{"compound": "Pd₂PtSn₄", "space_group": "C2/m, #12", "method": "optPBE-vdW", "volume [A^3/atom]": 22.2}
{"compound": "Cd₂Sn₃O₈", "space_group": "C2/m, #12", "method": "r2SCAN-L", "volume [A^3/atom]": 13.8}
{"compound": "LiH", "space_group": "P6₃/mmc, #194", "method": "PBEsol", "remark": "doubtful", "volume [A^3/atom]": 9.4, "expt.": "LiH (Fm-3m): volume 8.16 Å³/atom (diffraction)"}
{"compound": "Ni₄TiSi₃", "space_group": "Cmm2, #35", "method": "OFR2", "volume [A^3/atom]": 11.6}
{"compound": "LiNbIrGa", "space_group": "F-43m", "method": "HSE12", "volume [A^3/atom]": 14.1}
{"compound": "Ta2Sn3S6Se4", "space_group": "P3m1", "system": "at 1 GPa", "method": "rev-vdW-DF2", "volume [A^3/atom]": 22.0}
{"compound": "ZnAuAg₃", "space_group": "Cm, #8", "method": "r2SCAN", "volume [A^3/atom]": 16.7}
{"compound": "Ti₄Te₅S", "space_group": "C2/m, #12", "method": "PBEsol", "volume [A^3/atom]": 22.1}
{"compound": "Pb₃Nb₂TiO₉", "space_group": "P3̄m1, #164", "method": "PBEsol", "volume [A^3/atom]": 12.8}
{"compound": "Ru₄NiSi₅", "space_group": "C2/m, #12", "method": "r2SCAN", "volume [A^3/atom]": 12.2}
{"compound": "CaV₂In₄", "space_group": "I4/mmm, #139", "method": "r2SCAN", "remark": "not the ground state", "volume [A^3/atom]": 21.7}
{"compound": "AuSn", "space_group": "Pm-3m", "method": "WC", "volume [A^3/atom]": 21.3, "expt.": "AuSn (P63/mmc): volume 22.35 Å³/atom (diffraction)"}
{"compound": "Sn4GeTe5", "space_group": "I4/mmm", "system": "+1.5% uniaxial strain along [001]", "method": "r2SCAN", "volume [A^3/atom]": 31.7}
{"compound": "C₁₃H₁₀N₄O₅", "space_group": "C2, #5", "system": "+3% biaxial strain in the (010) plane", "method": "r2SCAN+D3(BJ)", "volume [A^3/atom]": 9.9, "expt.": "unstrained C13H10N4O5 (C2): volume 9.89 Å³/atom (120 K, diffraction)"}
{"compound": "Li6Ba4TaNbN8", "space_group": "C2", "method": "r2SCAN", "volume [A^3/atom]": 15.4}
{"compound": "Ge₄Si₇C", "space_group": "P3m1, #156", "system": "+0.75% biaxial strain in the (0001) plane", "method": "HISS", "volume [A^3/atom]": 19.2}